Calculated properties

Q: What does HSE06+D3 give for orthorhombic Li2(OH)I (Pnma)?
A: The frequency of the highest optical mode at Γ calculated with the HSE06 hybrid functional, neglecting LO–TO splitting is 3733 cm^-1, the strongest IR line intensity normalized to the sum of all IR intensities, calculated with HSE06 is 26 %, the maximum IR mode intensity calculated with HSE06 is 530 km/mol per formula unit, the ΣI_IR/V (all modes, HSE06) is 23.19 km/mol per Å³ and the HSE06 frequency of the most intense IR mode is 3731 cm^-1.

Q: What does HSE give for tetragonal MgNiO2 (P4/mmm)?
A: The frequency of the highest optical mode at Γ calculated with the HSE06 hybrid functional, neglecting LO–TO splitting is 525 cm^-1, the maximum IR mode intensity calculated with HSE06 is 1476 km/mol per formula unit, the ΣI_IR/V (all modes, HSE06) is 63.30 km/mol per Å³, the strongest IR line intensity normalized to the sum of all IR intensities, calculated with HSE06 is 64 % and the HSE06 frequency of the most intense IR mode is 394 cm^-1.

Q: What does HSE give for tetragonal Mg2HgZnSe4 (I-42m)?
A: The frequency of the highest optical mode at Γ calculated with the HSE06 hybrid functional, neglecting LO–TO splitting is 287 cm^-1, the maximum IR mode intensity calculated with HSE06 is 703 km/mol per formula unit, the ΣI_IR/V (all modes, HSE06) is 8.89 km/mol per Å³, the strongest IR line intensity normalized to the sum of all IR intensities, calculated with HSE06 is 38 % and the HSE06 frequency of the most intense IR mode is 277 cm^-1.

Task: estimate the HSE result for tetragonal Ti3GeO8 (I-42m).
Answer: frequency of the highest optical mode at Γ calculated with the HSE06 hybrid functional, neglecting LO–TO splitting 826 cm^-1, maximum IR mode intensity calculated with HSE06 4473 km/mol per formula unit, ΣI_IR/V (all modes, HSE06) 162.10 km/mol per Å³, strongest IR line intensity normalized to the sum of all IR intensities, calculated with HSE06 24 % and HSE06 frequency of the most intense IR mode 554 cm^-1

Q: What does HSE give for orthorhombic Ca3Nb2O8 (Cmce)?
A: The frequency of the highest optical mode at Γ calculated with the HSE06 hybrid functional, neglecting LO–TO splitting is 865 cm^-1, the HSE06 Raman efficiency of the most intense line above 50 cm⁻¹ is 93.4 10⁻⁹ per cm and steradian, the HSE06-calculated total Raman efficiency S_tot for shifts above 50 cm⁻¹ without LO lines is 286.1 10⁻⁹ per cm and steradian and the area of the most intense Raman band as a percentage of the total spectral area (HSE06) is 33 %.

Q: What does HSE give for tetragonal BaCu2O2 (I41/amd)?
A: The frequency of the highest optical mode at Γ calculated with the HSE06 hybrid functional, neglecting LO–TO splitting is 607 cm^-1, the maximum IR mode intensity calculated with HSE06 is 539 km/mol per formula unit, the ΣI_IR/V (all modes, HSE06) is 20.68 km/mol per Å³ and the strongest IR line intensity normalized to the sum of all IR intensities, calculated with HSE06 is 31 %.

Q: What does HSE give for rock-salt strontium polonide?
A: The frequency of the highest optical mode at Γ calculated with the HSE06 hybrid functional, neglecting LO–TO splitting is 102 cm^-1, the maximum IR mode intensity calculated with HSE06 is 268 km/mol per formula unit, the ΣI_IR/V (all modes, HSE06) is 3.34 km/mol per Å³, the strongest IR line intensity normalized to the sum of all IR intensities, calculated with HSE06 is 100 % and the HSE06 frequency of the most intense IR mode is 102 cm^-1.

Task: estimate the HSE result for xenotime-type holmium(III) arsenate.
Answer: frequency of the highest optical mode at Γ calculated with the HSE06 hybrid functional, neglecting LO–TO splitting 908 cm^-1, maximum IR mode intensity calculated with HSE06 1563 km/mol per formula unit, ΣI_IR/V (all modes, HSE06) 49.23 km/mol per Å³, strongest IR line intensity normalized to the sum of all IR intensities, calculated with HSE06 41 % and HSE06 frequency of the most intense IR mode 810 cm^-1
Experiment gives HoAsO4 (I41/amd) a highest zone-centre phonon of 895 cm⁻¹ (polarised Raman).